Gd2CuO4 (I4/mmm); PW91; magnetic moment 2.0 μB/atom
Y2O3 (Pccn); r2SCAN meta-GGA; energy relative to the P42/mcm structure -179.0 meV/atom
Sn3Ge2SiN8 (Pm), uniaxial [100] strain of +0.75%; SevenNet-l3i5 (machine-learned potential); volume 14 Å³/atom
Ti2CuAl3 (Cm), (010) in-plane biaxial strain of +0.75%; r2SCAN meta-GGA; volume 15 Å³/atom
Sr2CoMnO5 (P4/mmm), uniaxial [001] strain of -1.2%; revPBE; density of states within about 0.2 eV of the Fermi level 0.654 states/eV per atom; spin polarisation near the Fermi level -69.83 %; largest spin moment on one atom 3.179 μB; energy relative to the unstrained cell 1.142 meV/atom; uniaxial stress, positive in tension -2.489 GPa
CsPt2Se3 (R-3m), at 4 GPa; GGA-PBE; theoretical band gap 0.9 eV
NaInS2 (R-3m), with the lattice vectors of NaBiS2; GGA-PBEsol; mean distance to the nearest neighbour 2.791 Å; mean distance from the In site to its 6 nearest neighbours 2.710 Å
W4Ti (R-3m); GGA-PBEsol; resistivity times mean free path, ρλ (along c) 14.22 10⁻¹⁶ Ω m²
Zn3P2O8 (C2/c), uniaxial [010] strain of +1.6%; GGA-PBE; theoretical band gap 3.4 eV
Ga4B3P7 (Cm), uniaxial [001] strain of +1.5%; GGA-PBE; electron effective mass 0.33 m_e
YNbO4 (P-4m2); GGA-PBEsol (remark: without LO-TO splitting); highest zone-center phonon 647 cm-1 [expt.: YNbO4 (M fergusonite (monoclinic), C2/c): highest zone-centre phonon 832 cm⁻¹ (Raman-active modes only, Raman spectroscopy)]
rutile ZnF2 (P4_2/mnm); MACE-MPA-0 (machine-learned potential); lowest optical phonon at the zone centre (negative if imaginary) 79.18 cm⁻¹
Au4InBi (R3), uniaxial [0001] strain of -1.5%; GGA-PBEsol; volume 20 Å³/atom
Cs2S3 (Cmc2_1); DFT-LDA; electron effective mass 0.60 m_e
PbO, sheet, uniaxial Δa/a0 = +1%, with a the shortest lattice vector; SevenNet-0+D3(BJ) (machine-learned potential); lowest optical phonon at the zone centre (negative if imaginary) -25.50 cm⁻¹
CdZnSnO4 (Pmc2_1), under 16 GPa; GGA-PBE (remark: doubtful); hole mass (harmonic mean over directions) 2.277 m_e
rutile-type IrO2; PET-MAD-S 1.6 (machine-learned potential); volume 11 Å³/atom [expt.: volume 10.68 Å³/atom (diffraction)]
ZrSiO4 (I-4m2); r2SCAN+rVV10; bulk modulus 213 GPa [expt.: ZrSiO4 (zircon, I41/amd): bulk modulus 227 GPa (single crystal, linear P-V fit, static compression XRD)]
CuBr-IV (P4/nmm); PBE+D3(BJ); lattice constant a 3.794 Å; density 5.766 g/cm³; mean distance to the nearest neighbour 2.506 Å; shortest distance from Cu to its first shell of neighbours 2.506 Å; longest distance from Cu to its first shell of neighbours 2.682 Å [expt.: CuBr (γ, F-43m): density 5.132 g/cm³ (289 K, pycnometry)]
rock-salt HfC (Fm-3m); GGA-PBEsol; lattice constant a 4.605 Å; density 12.96 g/cm³; mean distance to the nearest neighbour 2.302 Å; shortest distance from C to its first shell of neighbours 2.302 Å; longest distance from C to its first shell of neighbours 2.302 Å [expt.: a = 4.638 Å, density 12.7 g/cm³ (cubic)]
CrPO5 (P4/n); GGA-PBEsol; magnetic moment 0.1 μB/atom
rock-salt GeS; PET-OMat-S (machine-learned potential) (remark: doubtful: it includes the strain energy of another functional's geometry); energy relative to the Pnma structure 49.60 meV/atom
Li2ZnTiO4 (P-6m2); PET-OMat-S (machine-learned potential); elastic constant C44 66.20 GPa
BaMgTe2O7 (Ama2), uniaxial [100] strain of +3%; r2SCAN meta-GGA; volume 14 Å³/atom [expt.: unstrained BaMgTe2O7 (Ama2): volume 14.04 Å³/atom (296 K, diffraction)]